DFT results

Q: What does HSE06 give for the neutral point defect V(Zn) in ordered ZnIn1.5Al0.5O4 (R-3m) (28-atom host supercell)?
A: The calculated largest E_g near the Fermi energy is 1.619 eV, the calculated highest occupied to lowest unoccupied eigenvalue gap is 1.619 eV, the total magnetic moment per cell is 2 Bohr magnetons and the maximum atom-resolved spin moment is 0.628 Bohr magnetons.

Q: What does mBEEF give for the point defect Pb(Ag) (4-fold site) in Ag6GeSO8 (I4_1/amd) (1 in every 12 substituted) (remark: doubtful: it includes the strain energy of another functional's geometry)?
A: The substitutional energy is -1.24 eV.

Q: What does r2SCAN give for a neutral Ga-on-As antisite (site 4 of 4) in In3Ga2PAs4 (Cm) (30-atom cell, from the pure elements) (remark: doubtful)?
A: The formation enthalpy is 2.15 eV.

Q: What does r2SCAN give for the (110) facet of CoPtZn2 (Fm-3m) (slab thickness = 4.2 Å)?
A: The surface energy is 1.22 J/m2.

Task: estimate the PBEsol result for the (0001) facet of CrRu3 (P6_3/mmc) (slab thickness = 6.3 Å).
Answer: calculated bandgap 0.00 eV

Task: estimate the HSE06 result for the point defect Sn(Ga) in Sr2CuGaO3S (P4/nmm) (x_Sn = 25%).
Answer: calculated highest occupied to lowest unoccupied eigenvalue gap 0.000 eV

Q: What does r2SCAN give for the (11-20) facet of Ti4SnC2Se (P-6m2) (slab thickness = 8.0 Å)?
A: The work function Φ is 3.89 eV.

Task: estimate the HSE06 result for MgMoN2 (P63/mmc).
Answer: calculated minimum direct band gap 2.384 eV

Q: What does r²SCAN+D3(BJ)-ATM give for the neutral point defect V(In) (site 7 of 7) in ordered In0.875Al0.125As0.625Sb0.375 (Pm) (32-atom host supercell) (remark: doubtful)?
A: The total magnetic moment per cell is 0.499 Bohr magnetons and the maximum atom-resolved spin moment is 0.059 Bohr magnetons.

Q: What does OFR2 give for the point defect As(Ge) in GeSi5 (Pm) (1 in every 8 substituted) (remark: doubtful: it includes the strain energy of another functional's geometry)?
A: The substitutional energy is 0.47 eV.

Task: estimate the PET-MAD-S 1.6 (machine-learned potential) result for BaCdCr2O8 (I-4m2).
Answer: volume 15.4 Å3/atom

Task: estimate the GW (G₀W₀@r²SCAN) result for post-perovskite MgGeO3 (Cmcm).
Answer: calculated largest E_g near the Fermi energy 5.378 eV and calculated highest occupied to lowest unoccupied eigenvalue gap 5.378 eV
Experiment gives MgGeO3 (Pbca) an optical gap of 5.68 eV (polycrystal, 295 K, diffuse reflectance).